[r2SCAN meta-GGA] Al2MgO6Zr (space group R32): density = 4.690 g/cm³, mean distance to the nearest neighbour = 1.906 Å, lattice constant a = 5.102 Å, lattice constant c = 12.51 Å, mean distance from the Zr site to its 3 nearest neighbours = 2.007 Å
[DFT (PBEsol)] Be2Cd4SeTe5 (space group Pmm2): density = 5.680 g/cm³, mean distance to the nearest neighbour = 2.603 Å, lattice constant a = 4.289 Å, lattice constant b = 4.289 Å, lattice constant c = 18.83 Å, mean distance from the Be site to its 4 nearest neighbours = 2.496 Å
[r2SCAN meta-GGA] PbSi7 (space group Pm): density = 3.791 g/cm³, mean distance to the nearest neighbour = 2.385 Å, lattice constant a = 6.543 Å, lattice constant b = 3.934 Å, lattice constant c = 6.871 Å, β of the conventional cell = 90.06 °
[DFT-LDA] Al6As5Sb (space group P3m1): density = 3.879 g/cm³, mean distance to the nearest neighbour = 2.458 Å, lattice constant a = 4.048 Å, lattice constant c = 19.85 Å, mean distance from the Sb site to its 4 nearest neighbours = 2.582 Å
[DFT (PBEsol)] SrHg (space group Cmcm): density = 7.477 g/cm³, mean distance to the nearest neighbour = 3.268 Å, lattice constant a = 4.192 Å, lattice constant b = 11.95 Å, lattice constant c = 5.109 Å, mean distance from the Hg site to its 9 nearest neighbours = 3.328 Å
[DFT (PBE)] C3HfMoTa (space group P3m1): density = 12.01 g/cm³, mean distance to the nearest neighbour = 2.232 Å, lattice constant a = 3.183 Å, lattice constant c = 7.743 Å, mean distance from the Hf site to its 6 nearest neighbours = 2.288 Å
[DFT (PBEsol)] Al3Cu2Rh (space group Fmm2): density = 6.225 g/cm³, mean distance to the nearest neighbour = 2.472 Å, lattice constant a = 4.700 Å, lattice constant b = 9.246 Å, mean distance from the Rh site to its 13 nearest neighbours = 2.775 Å
[DFT (PBEsol)] Sc6CoTe2 (space group P-62m): density = 5.173 g/cm³, mean distance to the nearest neighbour = 2.806 Å, lattice constant a = 7.652 Å, lattice constant c = 3.697 Å, mean distance from the Co site to its 6 nearest neighbours = 2.580 Å; vs expt.: a = 7.718 Å (polycrystal, 295 K, powder X-ray diffraction)
[DFT (PBEsol)] Al4As3N (space group Pmm2): density = 3.794 g/cm³, mean distance to the nearest neighbour = 2.185 Å, lattice constant a = 3.769 Å, lattice constant b = 7.699 Å, lattice constant c = 5.230 Å, mean distance from the N site to its 4 nearest neighbours = 2.010 Å
[DFT (PBE)] HfO6Pb2Ru (space group P4/mmm): density = 9.708 g/cm³, mean distance to the nearest neighbour = 2.182 Å, lattice constant a = 4.071 Å, lattice constant c = 8.153 Å, mean distance from the Pb site to its 12 nearest neighbours = 2.880 Å
[DFT (PBE)] cubic BaO3Sn: density = 6.869 g/cm³, mean distance to the nearest neighbour = 2.268 Å, lattice constant a = 4.189 Å, mean distance from the Sn site to its 6 nearest neighbours = 2.094 Å; vs expt.: density 7.24 g/cm³ (cubic, 298 K), a = 4.117 Å (cubic)
[DFT (PBE)] O8PbSrY4 (space group Amm2): density = 6.007 g/cm³, mean distance to the nearest neighbour = 2.287 Å, lattice constant a = 11.27 Å, lattice constant b = 3.402 Å, lattice constant c = 11.22 Å, mean distance from the Y site to its 6 nearest neighbours = 2.314 Å
[DFT (PBEsol)] MgO, +1.6% (001) biaxial strain: density = 3.509 g/cm³, mean distance to the nearest neighbour = 2.085 Å, shortest distance from O to its first shell of neighbours = 2.085 Å, longest distance from O to its first shell of neighbours = 2.139 Å, strain normal to the (001) plane = -0.938 %; vs expt.: unstrained MgO (magnesia, Fm-3m): density 3.58 g/cm³
[DFT (PBEsol)] O8Si3Zr (space group Cmmm): density = 4.638 g/cm³, mean distance to the nearest neighbour = 1.815 Å, lattice constant a = 6.024 Å, lattice constant b = 6.300 Å, lattice constant c = 5.726 Å, mean distance from the Zr site to its 6 nearest neighbours = 2.036 Å
[DFT (PBEsol)] O8Si3Ti (space group Cmmm): density = 4.246 g/cm³, mean distance to the nearest neighbour = 1.792 Å, lattice constant a = 6.028 Å, lattice constant b = 6.123 Å, lattice constant c = 5.512 Å, mean distance from the Ti site to its 6 nearest neighbours = 1.920 Å
[DFT (PBEsol)] Ge3Pb (space group Cm): density = 6.583 g/cm³, mean distance to the nearest neighbour = 2.536 Å, lattice constant a = 13.98 Å, lattice constant b = 4.156 Å, lattice constant c = 12.22 Å, β of the conventional cell = 115.0 °
[DFT (PBE)] RuNbO4 (space group Cmmm): density = 6.233 g/cm³, mean distance to the nearest neighbour = 2.014 Å, lattice constant a = 6.698 Å, lattice constant b = 6.736 Å, lattice constant c = 3.047 Å, mean distance from the Ru site to its 6 nearest neighbours = 2.036 Å
[DFT-LDA] Cd2GeO6Sn (space group R3): density = 7.259 g/cm³, mean distance to the nearest neighbour = 1.977 Å, lattice constant a = 5.262 Å, lattice constant c = 14.65 Å
[DFT (PBEsol)] zinc-blende BeO: density = 3.019 g/cm³, mean distance to the nearest neighbour = 1.647 Å, lattice constant a = 3.803 Å, mean distance from the Be site to its 4 nearest neighbours = 1.647 Å; vs expt.: BeO (P63mc): density 3.01 g/cm³ (theoretical density)
[DFT (PBEsol)] MoTa (space group Pm-3m): density = 14.07 g/cm³, mean distance to the nearest neighbour = 2.769 Å, lattice constant a = 3.197 Å, mean distance from the Mo site to its 8 nearest neighbours = 2.769 Å
[DFT (PBEsol)] AsBr5Mg4 (space group P-62m): density = 3.306 g/cm³, mean distance to the nearest neighbour = 2.604 Å, lattice constant a = 7.819 Å, lattice constant c = 5.424 Å, mean distance from the Br site to its 3 nearest neighbours = 2.676 Å
[DFT (PBEsol)] N4Si2Zr (space group R3m) (remark: doubtful): density = 4.682 g/cm³, lattice constant c = 15.15 Å
[PBE+D3(BJ)] BiScSe2Te (space group R3m): density = 6.528 g/cm³, mean distance to the nearest neighbour = 2.854 Å, lattice constant a = 4.038 Å, lattice constant c = 58.31 Å, mean distance from the Bi site to its 6 nearest neighbours = 2.983 Å
[r2SCAN meta-GGA] Al2HfO6Sr (space group I-42m): density = 6.855 g/cm³, mean distance to the nearest neighbour = 1.975 Å, lattice constant a = 5.196 Å, lattice constant c = 7.468 Å, mean distance from the Sr site to its 12 nearest neighbours = 2.647 Å